Simulation summary

Zr₃Ga₂ in P4/mbm, no. 127 | r²SCAN | cell volume per atom 20.0 Å^3/atom; vs experiment: volume 19.94 Å³/atom (diffraction)
Zr2CoAg2 in I4/mmm | DFT-LDA | formation energy -0.15 eV per atom
ThNTe in P4/nmm, no. 129 | r2SCAN+rVV10 | cell volume per atom 22.3 Å^3/atom
CeAc₂O₅ in R3̄m, no. 166 | r²SCAN | total magnetic moment per atom 0.00 μB/atom
TlMnSbO₅ in P1, no. 1 | r2SCAN+U | cell volume per atom 15.5 Å^3/atom
Ta₉P in P4/nmm, no. 129 | r2SCAN+rVV10 | total magnetic moment per atom 0.00 μB/atom
LaPa₄ in P4/nmm, no. 129, (001)-oriented surface | r²SCAN | surface energy γ 0.57 J/m²
LiMgAuSn in F-43m, (311) surface, another cut | r²SCAN | surface energy γ 0.54 J/m²
LaNiAl₄ in Cmcm, no. 63, Hᵢ | r²SCAN | interstitial hydrogen binding energy 0.03 eV | change in cell volume induced by one extra hydrogen atom 3.5 Å^3 | M_tot(host cell + one H atom) − M_tot(host cell) 0.00 Bohr magnetons
K2Na2Mg3H10 in I4/mmm | r²SCAN | mass per unit volume 1.58 g/cc | energy of cohesion 2.20 eV per atom
Rb4H3Cl in Im-3m | r2SCAN+rVV10 | cell volume per atom 25.1 Å^3/atom
Sr₂Ru₂Al in Cmce, no. 64, (010)-oriented surface | r²SCAN | surface energy γ 0.70 J/m²
crystal of GeO₂ with gallium doping of 10^15 per cm³, thermally annealed at 430 °C following 1000 °C growth at anion share 1 under hydrogen at 10^−0.3 bar | VASP (PBEsol) (remark: hydrogen from H2 or its compound with the anion, whichever gives it the lower chemical potential) | E_F(300 K) 0.275 eV | acceptor level measured from the valence-band edge 0.112 eV | log₁₀ of the solute saturation concentration in cm⁻³ 20.66 | μ − μ_sat -2.09 eV
Mo₅Ge₃ in I4/mcm, no. 140 | r²SCAN | mass per unit volume 9.64 g/cc | ΔE vs. competing phases 47 meV atom⁻¹ | energy of cohesion 5.08 eV per atom | N(E_F) 0.53 per eV per atom
crystal of AlSb grown at anion share 0.5 and a temperature of 900 °C, with silicon doping of 10^18.65 per cm³ | Our DFT code (r2SCAN) | common logarithm of the number of holes per cubic centimeter 18.65 | acceptor level measured from the valence-band edge 0.0297 eV | μ − μ_sat -0.302 eV
VO₂(NO₃) in P2₁/m, no. 11 | r2SCAN+rVV10 | total magnetic moment per atom 0.00 μB/atom